DFT results

Q: What does WC give for scheelite strontium tungstate(001) [I4_1/a] (slab thickness = 5.9 Å)?
A: The electron affinity (EA) is 2.26 eV.

Task: estimate the HSE06@PBE result for hexagonal Ca3SSe2(11-20) [P-6m2] (slab thickness = 10.2 Å).
Answer: electron affinity (EA) 2.09 eV

Task: estimate the HSE06 hybrid DFT result for zinc-blende beryllium telluride(110) (slab thickness = 7.9 Å).
Answer: electron affinity (EA) 3.26 eV

Measurements on ZnS (phase not stated) find an electron affinity of 3.9 eV (300 K).
Q: What does HSE06@PBE give for wurtzite zinc sulphide(11-20) [P6_3mc] (slab thickness = 9.5 Å)?
A: The electron affinity (EA) is 3.12 eV.

Q: What does DFT (PBE) give for orthorhombic ordered In0.2Ga0.8P(100) [Imm2] (slab thickness = 5.9 Å)?
A: The electron affinity (EA) is 4.78 eV.

Task: estimate the r2SCAN meta-GGA result for monoclinic GaAlS3(010) [Cc] (slab thickness = 6.4 Å).
Answer: electron affinity (EA) 3.64 eV

Measurements on ZrO2 (phase not stated) find an electron affinity of 2.07 eV.
Task: estimate the DFT (PBEsol) result for the (100) surface of rutile-type ZrO2 [P42/mnm] (9.8 Å film).
Answer: electron affinity (EA) 3.71 eV

As measured, InN (P63mc) has an electron affinity of 5.7 eV.
Q: What does DFT-LDA give for cubic indium nitride(110) (slab thickness = 3.6 Å)?
A: The electron affinity (EA) is 4.66 eV.

Q: What does DFT-LDA give for tetragonal indium monotelluride(101) [I4/mcm] (slab thickness = 8.1 Å)?
A: The electron affinity (EA) is 4.31 eV.

Task: estimate the DFT (PBE) result for monoclinic ordered Sn0.5Ge0.5Te(010) [Cm] (slab thickness = 4.3 Å).
Answer: electron affinity (EA) 3.95 eV

Task: estimate the r2SCAN+D3(BJ) result for a sheet of ZrSn2S6 [C2/m] (1 layer).
Answer: electron affinity (EA) 5.61 eV

Q: What does DFT (PBEsol) give for the (001) surface of TiGe2O6 [C2/c] (10.5 Å film)?
A: The electron affinity (EA) is 4.62 eV.

Q: What does DFT (PBEsol) give for the (110) surface of orthorhombic CrVO4 [Cmcm] (4.6 Å film)?
A: The electron affinity (EA) is 6.23 eV.

Experiment gives SnO2 (P42/mnm) an electron affinity of 4.8 eV.
Task: estimate the vdW-DF-cx result for the (001) surface of rutile SnO2 [P42/mnm] (6.4 Å film).
Answer: electron affinity (EA) 6.35 eV

Q: What does HSE06@PBE give for orthorhombic MgZn2Te3(100) [Imm2] (slab thickness = 10.9 Å)?
A: The electron affinity (EA) is 3.14 eV.

Q: What does HSE06 hybrid DFT give for the (11-20) surface of LiBaBi [P-6m2] (12.1 Å film)?
A: The electron affinity (EA) is 2.72 eV.

Q: What does DFT (PBE) give for orthorhombic GeSc2Se2Te2(010) [Imm2] (slab thickness = 5.7 Å)?
A: The electron affinity (EA) is 4.18 eV.

Q: What does DFT (PBEsol) give for tetragonal ordered Ge0.5Si0.5O2(110) [I4_1md] (slab thickness = 8.6 Å)?
A: The electron affinity (EA) is 5.47 eV.

As measured, the (110) surface of ZnSe (F-43m) has an electron affinity of 4.12 eV ((110) face, photoemission ionisation energy minus band gap).
Q: What does TPSS give for sphalerite zinc selenide(110) (slab thickness = 6.0 Å)?
A: The electron affinity (EA) is 3.52 eV.

Task: estimate the DFT (PBE) result for cristobalite-type germania(100) [P4_12_12] (slab thickness = 5.0 Å).
Answer: electron affinity (EA) 5.02 eV

As measured, the (110) surface of AlSb (F-43m) has an electron affinity of 3.65 eV (single crystal, (110) face, photoelectric threshold minus gap).
Q: What does PBEsol+D3 give for zinc-blende aluminum antimonide(110) (slab thickness = 13.2 Å)?
A: The electron affinity (EA) is 4.04 eV.

Task: estimate the PBEsol+SOC result for B3 magnesium telluride(110) (slab thickness = 9.2 Å).
Answer: electron affinity (EA) 3.38 eV

Task: estimate the HSEsol result for tetragonal silver indium selenide(110) (slab thickness = 10.9 Å).
Answer: electron affinity (EA) 4.50 eV

Q: What does rev-vdW-DF2 give for a sheet of Bi3SbTe6 [Pm] (2 layers)?
A: The electron affinity (EA) is 4.71 eV.

Q: What does DFT-LDA give for a neutral Cr-on-Si antisite (Cr_Si) in a sheet of chromium silicon telluride (cell size N_atoms = 30) (remark: doubtful)?
A: The electron affinity (EA) is 5.07 eV.

Q: What does DFT-LDA give for the (110) surface of chalcopyrite AgGaS2 [I-42d] (4.0 Å film)?
A: The electron affinity (EA) is 4.04 eV.

Q: What does RPBE give for the (110) surface of HfZrO4 [I41/a] (7.1 Å film)?
A: The electron affinity (EA) is 2.03 eV.

Q: What does HSE06@PBE give for rhombohedral ordered Mg0.5Zn0.5Te(11-20) [R3m] (slab thickness = 11.0 Å)?
A: The electron affinity (EA) is 3.18 eV.

Q: What does r2SCAN meta-GGA give for trigonal Cs2PtC2(11-20) [P-3m1] (slab thickness = 8.6 Å)?
A: The electron affinity (EA) is 1.25 eV.

Task: estimate the r2SCAN+D4 result for the (11-20) surface of BaMgC2O6 [R-3m] (10.1 Å film).
Answer: electron affinity (EA) 2.43 eV

Task: estimate the PBE+D3(BJ) result for a two-dimensional (2D) nanosheet of orthorhombic antimony(III) telluride [Pnma] (2L).
Answer: electron affinity (EA) 4.07 eV

Task: estimate the B3LYP result for monoclinic copper germanium sulfide(010) (slab thickness = 17.0 Å).
Answer: electron affinity (EA) 4.35 eV